formula  space group  system  theory  remark  result  experiment
C1 Ni1 O5  P1, no. 1  neutral O self-interstitial, supercell of 35 atoms  HSE06 hybrid DFT  doubtful: a missing or small moment may come from starting with too little spin, or none  calculated widest gap near the Fermi level 1.891 eV; calculated gap between filled and empty levels 1.891 eV; net spin moment of the cell 10 μB  -
pyrite-type magnesium peroxide  -  Ba-on-Mg substitution, 1-in-16 replacement  OFR2  -  calculated widest gap near the Fermi level 3.351 eV; calculated gap between filled and empty levels 3.351 eV  MgO2 (Pa-3): optical gap 4.41 eV (nanostructure, UV-Vis absorption)
Al1 P1 S2 Se2  P222, no. 16  neutral S vacancy defect, supercell of 24 atoms  HSE06+D3(BJ)  -  calculated widest gap near the Fermi level 2.542 eV; calculated gap between filled and empty levels 2.542 eV  -
Na15PbLi16S16  I4mm  -  DFT-LDA  -  calculated widest gap near the Fermi level 2.077 eV; calculated gap between filled and empty levels 0.215 eV  -
HfTi4S10  P-3m1  -  r2SCAN+rVV10  -  calculated widest gap near the Fermi level 0.338 eV; calculated gap between filled and empty levels 0.338 eV  -
Al1 In6 P7  C2, no. 5  Pb-on-In substitution (site 3 of 3), 1-in-12 replacement  r2SCANh  doubtful: the moment doesn't fit the electron count, so bands are partly filled on this k-mesh  calculated widest gap near the Fermi level 0.737 eV; calculated gap between filled and empty levels 0.000 eV; net spin moment of the cell 0.750 μB; largest spin moment on one atom 0.111 μB  -
stannite Cu2HgSiTe4  I-42m, no. 121  Au-on-Hg substitution, 1-in-5 replacement  HSE06 hybrid DFT  -  calculated widest gap near the Fermi level 0.787 eV; calculated gap between filled and empty levels 0.000 eV  -
Ag2 O4 Si1 Zn1  I-4, no. 82  -  PBEsol+D3(BJ)  -  calculated widest gap near the Fermi level 0.327 eV; calculated gap between filled and empty levels 0.327 eV  -
Ca1 Cr2 Se4  P2/m, no. 10  neutral Se vacancy defect (3-fold site), supercell of 28 atoms  r2SCAN meta-GGA  -  calculated widest gap near the Fermi level 0.305 eV; calculated gap between filled and empty levels 0.133 eV  -
Rb2LiFeF6  Fm-3m  -  HSE06 hybrid DFT  -  calculated widest gap near the Fermi level 5.017 eV; calculated gap between filled and empty levels 5.017 eV; largest spin moment on one atom 4.335 μB  -
Cd3HgZnS5  P1  -  HSE06 hybrid DFT  -  calculated widest gap near the Fermi level 1.792 eV; calculated gap between filled and empty levels 1.792 eV  -
Al4 Ga12 P4 Sb11 Si1  Imm2, no. 44  -  r2SCAN meta-GGA  -  calculated widest gap near the Fermi level 0.353 eV; calculated gap between filled and empty levels 0.000 eV  -